compound	space group	system	method	remark	result	lab value
LaLu₂AlO₆ (lanthanum lutetium aluminum oxide)	No. 31	(110)-oriented surface, film 9.3 angstroms in thickness	HISS	doubtful: it includes the strain energy of another functional's geometry	surface energy 0.70 J/m2	-
clinopyroxene magnesium metagermanate	-	Mo incorporated on the Ge sublattice, 1/8 substitution	HISS	-	calculated gap between filled and empty levels 3.214 eV; net spin moment of the cell 2 μB	-
ScU₃Co₆Ge₂ (scandium uranium cobalt germanide)	No. 156	-	PBEsol+SOC	-	density of states within about 0.4 eV of the Fermi level 1.349 states/eV per atom; largest spin moment on one atom 0.694 μB; largest orbital moment on one atom, in size 0.427 μB; energy of mixing from U2Co3Ge and Sc2Co3Ge in the P63/mmc structure 17.48 meV/atom	-
intermetallic AuCu₄In	No. 216	neutral Au antisite on the In site, supercell of 24 atoms	LAK	-	density of states within about 0.4 eV of the Fermi level 0.315 states/eV per atom	-
pyrite-type zinc dioxide	-	-	DFT (PBEsol)	-	calculated widest gap near the Fermi level 2.223 eV; calculated gap between filled and empty levels 2.223 eV	ZnO2 (Pa-3): band gap = 4.6 eV (nanostructure, optical absorption)
Ba3Au	R-3m	(11-20) surface, 9.2 Å film	DFT-LDA	-	density of states within about 0.2 eV of the Fermi level 0.960 states/eV per atom	-
Cd₅HgTe₆ (cadmium mercury telluride)	No. 5	-	Stillinger-Weber (force field)	without LO-TO splitting	highest zone-center phonon 201 cm-1	-
pyrite-type FeTe2	Pa-3	(001) surface, 6.2 Å film	r2SCAN+rVV10	-	surface energy 0.95 J/m2	-
TaPt2	-	(001) film, about 8 Å thick ({11-20} on the underlying hexagonal axes)	DFT (r2SCAN)	-	work function 4.19 eV	-
intermetallic Cs₃RbK₂Bi₂	No. 156	neutral F interstitial, supercell of 32 atoms	BEEF-vdW	-	density of states within about 0.4 eV of the Fermi level 1.069 states/eV per atom	-
Sc₂SeS(112̄0) surface	No. 160	film 7.3 angstroms in thickness	DFT (r2SCAN)	-	surface energy 1.16 J/m2	-
intermetallic Ba₂Zn	No. 140	-	DFT (r2SCAN)	-	volume 43.5 Å³/atom	-
ZnGa₂Po₂Te₂	No. 5	-	DFT (PBEsol)	-	energy of mixing from ZnGa2Po4 and ZnGa2Te4 in the Fmm2 structure 0.823 meV/atom	-
WRu2Ni	P4/mmm	neutral Ni-on-W antisite, 32-atom cell, from the pure elements	DFT (r2SCAN)	-	formation energy 1.22 eV	-
Ni4GeSi3	Cmc21	Al substituting for Si (next to 6 Ni and 2 Si), 8.33% Al	DFT-LDA	-	density of states within about 0.4 eV of the Fermi level 0.279 states/eV per atom	-
Al₅As₃Sb₂	No. 160	neutral Al antisite on the Sb site (site 2 of 2), supercell of 40 atoms	DFT (PBEsol)	-	calculated gap between filled and empty levels 0.000 eV	-
intermetallic CoPt₂Ni(112̄0) surface	No. 166	film 5.3 angstroms in thickness	hybrid DFT (HSE06)	-	density of states within about 0.2 eV of the Fermi level 0.176 states/eV per atom; spin polarisation near the Fermi level 3.28 %; largest spin moment on one atom 2.422 μB	-
HgZnSe₂ (mercury zinc selenide)	No. 8	(010)-oriented surface, film 4.1 angstroms in thickness	hybrid DFT (HSE06)	-	calculated smallest direct gap 2.461 eV	-
SrCaRh₂Ge₂ (strontium calcium rhodium germanide)	No. 99	-	vdW-DF3-opt1	-	density of states within about 0.4 eV of the Fermi level 0.575 states/eV per atom; shear modulus (Hill average) 38.97 GPa; Young's modulus (Hill average) 96.82 GPa; elastic constant C11 146.9 GPa; elastic constant C12 57.23 GPa; elastic constant C13 41.67 GPa	-
Ti₃InN (titanium indium nitride)	No. 12	Pb incorporated on the In sublattice, 1/6 substitution	OFR2	-	density of states within about 0.4 eV of the Fermi level 0.668 states/eV per atom	-
intermetallic Mo₅Ag	No. 12	neutral Ag antisite on the Mo site (site 3 of 3), 36-atom host supercell, Ag-rich regime	DFT (PBEsol)	-	formation energy 1.19 eV	-
LuCuO₂ (lutetium copper oxide)	No. 166	Zr incorporated on the Lu sublattice, 1/7 substitution	DFT (PBEsol)	doubtful	net spin moment of the cell 0.336 μB; largest spin moment on one atom 0.061 μB	-
intermetallic V₅Mo₄Rh(101) surface	No. 123	film 11.9 angstroms in thickness	r2SCAN+rVV10	-	surface energy 3.47 J/m2	-
In₂CrMnO₆ (indium chromium manganese oxide)	No. 1	N incorporated on the O sublattice (site 4 of 6), 1/18 substitution	DFT (PBEsol)	-	net spin moment of the cell 20 μB; largest spin moment on one atom 3.378 μB	-
Ga₄Al₂N₅P	No. 146	O incorporated on the N sublattice (site 3 of 3), 1/10 substitution	hybrid DFT (HSE06)	doubtful: it includes the strain energy of another functional's geometry	substitution energy -0.65 eV	-
Al3Ga5N4P4	P1	-	PET-MAD-S 1.6 (machine-learned potential)	-	volume 15.1 Å³/atom	-
CdZn3S2Se2	Amm2	As substituting for S (next to 2 Cd and 2 Zn), 25% As	hybrid DFT (HSE06)	-	calculated gap between filled and empty levels 0.000 eV	-
LaSbO4	C2/c	-	r2SCAN+D4	-	volume 13.8 Å³/atom	-
Ga₃AlAsSb₃	No. 1	Te incorporated on the Sb sublattice (site 2 of 3), 1/12 substitution	hybrid DFT (HSE06)	doubtful	substitution energy 0.42 eV	-
intermetallic Pt₇Ag₅	No. 25	neutral Pt vacancy (site 2 of 5), supercell of 36 atoms	vdW-DF	-	density of states within about 0.4 eV of the Fermi level 0.719 states/eV per atom	-
GaBAs₂	No. 156	-	PBEsol+D3(BJ)	doubtful: the gap is so narrow that the bands may be crossed or inverted	calculated smallest direct gap 0.234 eV	-
intermetallic HfPtGa₆	No. 166	neutral Pt vacancy, 32 atoms per supercell, pure elements as reference	MACE-MPA-0 (machine-learned potential)	-	formation energy 2.26 eV	-